DFT results

formula	space group	system	theory	remark	formation energy [eV/atom]	experiment
orthorhombic ZrGeO4	#65	-	AM05	-	-2.40	-
HfTiO4	Pc	-	DFT-PBE	-	-3.29	HfTiO4 (orthorhombic alpha-PbO2 type, disordered, Pbcn): formation enthalpy -2034 kJ/mol (powder, 298 K, oxide-melt solution calorimetry with tabulated oxide enthalpies)
orthorhombic Al2In2Eu	#44	-	PET-OMat-S (machine-learned potential)	-	-0.24	-
Nb2WSnSe8	Imm2	-	DFT (LDA)	-	-0.52	-
orthorhombic InLaO3	#74	-	optB88-vdW	doubtful: it includes the strain energy of another functional's geometry	-2.75	-
6H-SiC	P63mc	started as P63mc	DFT-PBEsol	-	-0.27	formation enthalpy -65.2 kJ/mol, or -0.338 eV/atom (6H, 298 K)
monoclinic In7As3Sb4	#8	-	DFT-r2SCAN	-	-0.29	-
tetragonal Th3Si2	#127	-	r²SCAN+SOC	-	-0.70	formation enthalpy -284.9 kJ/mol (tetragonal, 298 K)
orthorhombic Ni2Mn3LiO8	#44	-	PBE+U	-	-1.75	-
orthorhombic NiRuSi2	#26	-	DFT-r2SCAN	doubtful: it includes the strain energy of another functional's geometry	-0.56	-
orthorhombic AlYSe3	#74	-	WC	doubtful: it includes the strain energy of another functional's geometry	-1.29	-
hexagonal LaAs	#194	optimized from the NiAs prototype	RPBE	-	-1.37	LaAs (NaCl structure, Fm-3m): formation enthalpy -73 kcal/mol
orthorhombic Ti2NbHfO8	#35	-	DFT-PBEsol	-	-3.13	-
trigonal GaIn5P6	#156	-	DFT (LDA)	-	-0.21	-
cubic NbN	#225	-	DFT-PBE	-	-1.18	NbN (phase not stated): formation enthalpy -246.86 kJ/mol, or -1.2793 eV/atom (298 K)
cubic ReInBa2O6	#225	-	LAK	doubtful: it includes the strain energy of another functional's geometry	-2.48	-